First-principles data

| Formula | Symmetry | Case | observed | Method | Remark | Result |
|---|---|---|---|---|---|---|
| Hf2ZrSnO8 | R3m | - | - | r2SCAN+D3(BJ)-ATM | - | harmonic average of the effective mass of holes over crystal directions 0.906 m_e |
| monoclinic Si2GeO6 | #5 | +1.5% biaxial strain in the (001) plane | - | rigid-ion Morse (force field) | - | V/N 14 A^3/atom |
| cubic MgZnAl4O8 | #216 | - | - | DFT-PBE | doubtful | harmonic average of the effective mass of holes over crystal directions 1.074 m_e |
| Ag2GaAlS4 | I-4 | - | - | PET-OMAD-S (machine-learned potential) | - | bulk modulus B 70 GPa |
| tetragonal ordered Ga0.25Al0.75S | #121 | at 7.5 GPa | - | DFT-r2SCAN | - | calculated electronic band gap 0.0 eV |
| MoO3 (molybdic oxide) | - | two-dimensional structure | - | DFT-HSE06 | - | ionisation energy 9.5 eV |
| trigonal ordered Sc0.25In0.75N | #156 | +0.8% biaxial strain in the (0001) plane | - | PET-MAD-S 1.6 (machine-learned potential) | - | V/N 15 A^3/atom |
| orthorhombic Ce2SnS5 | #55 | - | ordered moment 1.15 μB (for Ce, in the basal plane, 1.8 K, SQUID magnetometry) | DFT (LDA) | - | largest local spin magnetic moment μ_spin 0.619 μ_B |
| rock-salt scandium mononitride | - | -1.5% biaxial strain in the (001) plane | unstrained ScN (Fm-3m): band gap 0.9 eV | DFT-PBE | - | calculated electronic band gap 0.0 eV |
| monoclinic PbGeSiN4 | #6 | on the lattice of SnGeSiN4 | - | DFT-PBE | - | calculated Eg (direct) 0.718 eV |
| BaSrNb2O6 | Fm-3m | +1% biaxial strain in the (001) plane | - | DFT (LDA) | - | density 6.410 g/cm^3; mean NN distance 2.179 angstrom; shortest bond length from Nb to its first coordination sphere 1.996 angstrom; largest Nb–ligand distance in the first coordination shell 2.027 angstrom; strain perpendicular to the (001) plane -0.530 % |
| monoclinic ZrPt3Se8 | #12 | -1.5% uniaxial strain along [001] | - | PBE+D3(BJ) | - | DOS within ~0.4 eV of EF 0.250 states/eV per atom; strain energy Es 1.101 meV per atom; uniaxial tensile stress (negative in compression) -1.164 GPa |
| Na6PbO5 | I4mm | - | volume 13.72 Å³/atom (diffraction) | DFT-PBE | - | V/N 14 A^3/atom |
| L21 TiCo2Sn | - | - | - | PET-OMat-S (machine-learned potential) | without LO-TO splitting | highest optical phonon frequency at Γ 224 cm⁻¹ |
| monoclinic MnZnPI | #8 | +2.25% biaxial strain in the (010) plane | - | DFT-PBEsol | - | DOS within ~0.4 eV of EF 0.194 states/eV per atom; largest local spin magnetic moment μ_spin 4.003 μ_B |
| GaSnSbS4 | - | two-dimensional structure | - | DFT-PBEsol | doubtful | ionisation energy 5.1 eV |
| VFeP | F-43m | - | - | DFT-r2SCAN | - | ΔEf -0.6 eV per atom |
| orthorhombic BaCaHfZrO6 | #47 | on the lattice of BaSrHfZrO6 | - | DFT-PBEsol | - | mean NN distance 2.236 angstrom; average Ca-site bond length (12 nearest neighbors) 2.913 angstrom |
| cubic SrBaRu2O6 | #225 | -4.5% biaxial strain in the (001) plane | - | DFT-PBE | - | net magnetization 0.0 μB/atom |
| rhombohedral Cd4SSeTe2 | #160 | - | - | DFT-PBE | - | ΔEf -0.5 eV per atom |
| HfTiB4 | P6/mmm | +1.2% uniaxial strain along [0001] | - | DFT-r2SCAN | without LO-TO splitting | highest optical phonon frequency at Γ 870 cm⁻¹ |
| trigonal Cd6S3SeTe2 | #156 | - | - | DFT-PBEsol | doubtful | elastic constant C44 12.13 GPa; VRH Poisson's ratio 0.390; aggregate compressional wave velocity VP 3.525 km/s; transverse wave speed cT in a polycrystalline solid 1.499 km/s; ΘD (elastic) 165.5 K |
| orthorhombic Bi2Sc4InGaN8 | #65 | - | - | SevenNet-0 (machine-learned potential) | - | V/N 13 A^3/atom |
| rhombohedral GaAlO3 | #161 | -3% uniaxial strain along [0001] | GaAlO3 (alloy, R-3c): band gap 6.45 eV (film, XPS energy-loss onset) | HSE06@PBE | - | calculated Eg (direct) 5.340 eV |